Simulation summary

Q: What does sX-LDA give for monoclinic B1 Cu1 S1 Se1 (Cc)?
A: The calculated smallest direct gap is 2.363 eV and the median energy of the optical transitions is 6.319 eV.

Task: estimate the r2SCAN+D3(BJ) result for triclinic C20H10N2 (P-1) (remark: without LO-TO splitting).
Answer: top optical phonon 3215 cm⁻¹

Q: What does WC give for monoclinic Au6 In2 Sn1 (C2/m) (remark: doubtful: it relaxed to a cell whose proportions differ from the given one's by over 8%)?
A: The density of states within about 0.2 eV of the Fermi level is 0.328 states/eV per atom.

Q: What does DFT (PBEsol) give for tetragonal Br1 Ce2 Cl1 Se2 (P-4m2) (+2% axial strain in the [001] direction)?
A: The volume is 24.5 Å³ per atom.

Task: estimate the AM05 result for cubic cadmium selenide (F-43m).
Answer: mean electron mass 0.06 electron masses
Measurements on CdSe (F-43m) find an electron mass of 0.119 m_e (film, doped, 10.5 nm, 4.2 K, cyclotron resonance).

Q: What does HISS+SOC give for Ga2SeTe2 (R-3m) (on the lattice of Sb2SeTe2)?
A: The calculated band gap is 0.00 eV.
Measurements on unstrained Ga2SeTe2 (defect zincblende, vacancies without long-range order, F-43m) find a band gap of 1.27 eV (optical transmission and reflectance).

Task: estimate the DFT (PBEsol) result for trigonal Hg5 S4 Te2 Zn1 (P3m1).
Answer: shear modulus (Hill average) 14.05 GPa, Young's modulus (Hill average) 38.68 GPa, elastic constant C11 68.20 GPa, elastic constant C12 42.40 GPa, elastic constant C13 40.12 GPa and elastic constant C33 91.33 GPa

Q: What does HSE06+D3(BJ) give for C3H6N8 (P-1) (at 0.5 GPa)?
A: The calculated band gap is 5.22 eV.

Q: What does r2SCAN0 give for trigonal Cd3 S3 Te1 Zn1 (P3m1) (under 3 GPa)?
A: The calculated band gap is 1.61 eV.

Q: What does PET-OMat-S (machine-learned potential) give for orthorhombic Cu3 Ni1 S2 Se2 (Cmm2)?
A: The volume is 19.7 Å³ per atom.

Task: estimate the r2SCAN meta-GGA result for tetragonal Nb1 O8 Rb3 (I-42m) (remark: without LO-TO splitting).
Answer: top optical phonon 911 cm⁻¹
As measured, Nb1 O8 Rb3 (I-42m) has a highest zone-centre phonon of 838 cm⁻¹ (powder, Raman).

Q: What does r2SCAN meta-GGA give for orthorhombic Hf1 Pb1 Rh1 (Pnma) (+0.75% axial strain in the [100] direction)?
A: The calculated band gap is 0.00 eV.

Task: estimate the HSE06 hybrid DFT result for 2H-YCuO2 (P63/mmc).
Answer: mean electron mass 0.75 electron masses

Task: estimate the PET-OMat-S (machine-learned potential) result for tetragonal Al3 Co1 Ru2 (P4/mmm).
Answer: bulk modulus 185 GPa

Q: What does TASK give for monoclinic H2 Hf1 S2 (C2/m) (remark: doubtful)?
A: The mean electron mass is 0.66 electron masses.

Task: estimate the PET-MAD-S 1.6 (machine-learned potential) result for tetragonal C1 Pd2 (I4/mcm) (remark: without LO-TO splitting).
Answer: top optical phonon 234 cm⁻¹

Task: estimate the DFT (PBEsol) result for rhombohedral BiNiO3 (bismuth nickelate) (R3c).
Answer: energy of formation -1.06 eV per atom

Q: What does MACE-MPA-0 (machine-learned potential) give for orthorhombic Mo3 Nb3 W1 (Fmm2) (-0.75% axial strain in the [010] direction)?
A: The volume is 16.7 Å³ per atom.

Task: estimate the r2SCAN meta-GGA result for orthorhombic Co1 Ni3 Si4 (Pmc2_1) (under biaxial strain of -1.5% in the (001) plane).
Answer: longest distance from Ni to its first shell of neighbours 2.699 Å and strain normal to the (001) plane 1.500 %

Q: What does DFT (PBEsol) give for Cr3P2 (P4/mbm)?
A: The net moment is 0.47 μB per atom.

Task: estimate the HSE06 hybrid DFT result for hexagonal Al2 La1 Li3 (P6/mmm).
Answer: energy of formation -0.13 eV per atom

Task: estimate the rev-vdW-DF2 result for orthorhombic ScOCl (scandium oxychloride) (Pmmn).
Answer: calculated band gap 4.17 eV

Q: What does HSE06 hybrid DFT give for orthorhombic Al3 Mo2 W3 (Cmm2)?
A: The volume is 15.5 Å³ per atom.

Task: estimate the r2SCAN meta-GGA result for rhombohedral Co3 Hf2 Mn1 (R-3m) (under biaxial strain of -1.5% in the (0001) plane).
Answer: net moment 0.90 μB per atom

Q: What does PET-OMat-S (machine-learned potential) give for W2Co3Ag3 (Amm2)?
A: The lowest optical phonon at the zone centre (negative if imaginary) is 12.97 cm⁻¹.

Task: estimate the PET-OMat-S (machine-learned potential) result for tetragonal Cu2 Mn1 Te4 Zn1 (P-42m) (remark: not the ground state).
Answer: bulk modulus 22 GPa

Q: What does DFT (PBEsol) give for monoclinic As4 Ba1 Fe2 O14 (C2/c) (remark: not the ground state)?
A: The calculated band gap is 0.73 eV.

Q: What does TPSS give for W4Ru3Al (Pmmm)?
A: The calculated band gap is 0.00 eV.

Task: estimate the rVV10 result for triclinic C8H10ClN3O (P-1) (under 1 GPa).
Answer: lowest optical phonon at the zone centre (negative if imaginary) 50.72 cm⁻¹

Q: What does MS2 give for orthorhombic Mg2 Mn1 Se3 (Imm2) (remark: doubtful)?
A: The mean electron mass is 1.05 electron masses.

Task: estimate the HSE06 hybrid DFT result for tetragonal Ba2 Ca2 Sb2 Se1 (I4/mmm).
Answer: lattice constant a 5.367 Å, lattice constant c 18.08 Å, density 4.320 g/cm³ and mean distance to the nearest neighbour 3.071 Å

Q: What does rev-vdW-DF2 give for trigonal Al1 P1 S1 Si1 (P3m1)?
A: The lowest optical phonon at the zone centre (negative if imaginary) is 93.34 cm⁻¹.